Calculated properties

TiFe$_6$Ge$_6$ (space group P6/mmm) was studied in TPSS, where its density of states within about 0.4 eV of the Fermi energy equals 0.753 states/eV per atom, its spin polarization near the Fermi level equals -11.00 % and its largest atomic spin magnetic moment equals 2.042 μB. Experiment gives it an ordered moment of 1.68 μB (for Fe, 2 K, powder neutron diffraction).